CdMn3Te4 (P-3m1, no. 164) was studied in optB86b-vdW, where its mean atomic volume equals 24.3 Å^3/atom.
Within GLLB-SC, Ga3PAs2 (Cm, no. 8) (+2.4% uniaxial deformation along [001]) is found to have a calculated smallest direct gap of 0.967 eV.
Within PBEsol, a sheet of AsSbSe3 (remark: without LO-TO splitting) is found to have a highest phonon wavenumber at q = 0 (without LO–TO splitting) of 234 cm-1.
Within PBE, ordered Si0.25Ge0.75O2 (Immm, no. 71) is found to have an electron effective mass of 0.26 m_e.
Li2CdSnS4 (Pmn21) (-1.5% biaxial strain in the (010) plane) was studied in PBE, where its electron effective mass equals 0.28 m_e.
Within r²SCAN, Ga4TeSeS2 (Fmm2, no. 42) is found to have a cell parameter a of 6.248 Å, a b lattice parameter of 10.94 Å, a c-axis lattice parameter of 11.55 Å, a ρ_calc of 4.628 g/cm3 and an avg. NN distance rNN of 2.530 Å.
fcc Ru was studied in PBE, where its DOS near EF (about ±0.2 eV) equals 1.115 states/eV per atom, its Fermi velocity averaged over the Fermi surface equals 6.658 10⁵ m/s, its Hill-averaged shear modulus GH equals 183.2 GPa, its isotropic Young's modulus in the Voigt–Reuss–Hill (VRH) scheme equals 457.8 GPa, its C11 equals 468.0 GPa and its C12 equals 222.3 GPa. In experiments on Ru (P63/mmc), the shear modulus is 172 GPa. In experiments on Ru (hcp, P63/mmc), the Young's modulus is 414 GPa (293 K, static).
Cu2PbNP (P4/mmm, no. 123) was studied in RPBE+D3 (remark: doubtful: it includes the strain energy of another functional's geometry), where its enthalpy of formation equals 0.49 eV atom⁻¹.
In3AlN4 (R3m) (-0.8% biaxial strain in the (0001) plane) was studied in PBE (remark: doubtful: the gap is so narrow that the bands may be crossed or inverted), where its calculated smallest direct gap equals 0.028 eV.
Within LDA, Sc3YAl2N6 (C2/m) (remark: doubtful: it includes the strain energy of another functional's geometry) is found to have an enthalpy of formation of -1.94 eV atom⁻¹.
Within EAM (force field), TiFe3Co2 (Cmmm) is found to have a Hill-averaged shear modulus GH of 61.29 GPa and an isotropic Young's modulus in the Voigt–Reuss–Hill (VRH) scheme of 164.1 GPa.
Within PET-OMAD-S (machine-learned potential), KLaHf2O6 (Amm2, no. 38) (P = 8 GPa, relaxed from Amm2) is found to have a mean atomic volume of 13.2 Å^3/atom.
Within PBEsol, FeCo3Ni (Cm, no. 8) is found to have a net spin moment of 1.59 μB/atom.
CsCl-type GdCd (Pm-3m) (on the lattice of CaCd) was studied in PBEsol, where its net spin moment equals 3.78 μB/atom.
SiSn (Fm-3m) was studied in r²SCAN, where its DOS near EF (about ±0.2 eV) equals 0.512 states/eV per atom and its Fermi velocity averaged over the Fermi surface equals 12.93 10⁵ m/s.
Rb2SeBr6 (Fm-3m, no. 225) was studied in PET-OMat-S (machine-learned potential), where its enthalpy of formation equals -1.07 eV atom⁻¹.
Within r2SCAN+D3(BJ), Ta2W2Se7Te (P1, no. 1) (+0.8% uniaxial deformation along [001]) is found to have a uniaxial normal stress (compression negative) of 1.105 GPa.
Within vdW-DF-C09, GeInSbSe4 (R3m, no. 160) is found to have a mean atomic volume of 24.8 Å^3/atom.
HfSnO4 (P21/m, no. 11) was studied in PBEsol, where its ρ_calc equals 8.637 g/cm3, its avg. NN distance rNN equals 2.040 Å, its cell parameter a equals 5.440 Å, its b lattice parameter equals 3.454 Å, its c-axis lattice parameter equals 7.530 Å and its conventional-cell β equals 101.0 °.
Within LDA, Na2Li2SeTe (P4mm, no. 99) is found to have an enthalpy of formation of -1.10 eV atom⁻¹.
InGaAlN3 (P3m1, no. 156) was studied in mBJ, where its electron effective mass equals 0.23 m_e.
ZrHfO4 (P-4m2) was studied in PBEsol0, where its calculated VBM–CBM gap equals 6.64 eV.
ordered Sc0.875Ga0.125N (P-6m2, no. 187) was studied in PET-OMAD-S (machine-learned potential), where its bulk modulus B0 equals 165 GPa.
BiSbSTe2 (R3m) (-2.4% biaxial strain in the (0001) plane) was studied in LDA, where its calculated smallest direct gap equals 0.717 eV.
NaAg3I4 (P-43m, no. 215) (-0.75% isotropic strain within the (001) plane) was studied in HSE06@PBE, where its calculated smallest direct gap equals 2.883 eV.
Within HSE06, ordered Sn0.5Si0.5O2 (Cmmm, no. 65) is found to have a calculated VBM–CBM gap of 4.01 eV.
An ultrathin sheet of YSnSbS4 was studied in AM05 (remark: doubtful), where its EA equals 4.67 eV.
MoO2 (Fm-3m) was studied in PBEsol, where its largest atomic spin magnetic moment equals 1.409 μB.
WSiC2 (Cm, no. 8) (+0.5% uniaxial deformation along [100]) was studied in r²SCAN, where its cell parameter a equals 27.05 Å, its b lattice parameter equals 3.082 Å, its c-axis lattice parameter equals 5.592 Å, its ρ_calc equals 8.419 g/cm3, its avg. NN distance rNN equals 1.921 Å and its shortest C–neighbor distance in the first coordination shell equals 1.829 Å.
tetragonal ZrOS (-2.4% isotropic strain within the (110) plane) was studied in MACE-MPA-0 (machine-learned potential), where its mean atomic volume equals 13.6 Å^3/atom. In experiments on unstrained ZrOS (P213), the volume is 15.40 Å³/atom (diffraction).
BaAlBO3F2 (P-62c, no. 190) ((0001) in-plane biaxial strain of -1.5%, no out-of-plane cell relaxation) was studied in PBEsol (remark: doubtful), where its hole effective mass (harmonic mean over directions) equals 3.886 m_e.
Within PET-OMat-S (machine-learned potential), HfNbC2 (Pmmm, no. 47) is found to have an energy relative to the Pmmn ordering of 8.022 meV per atom.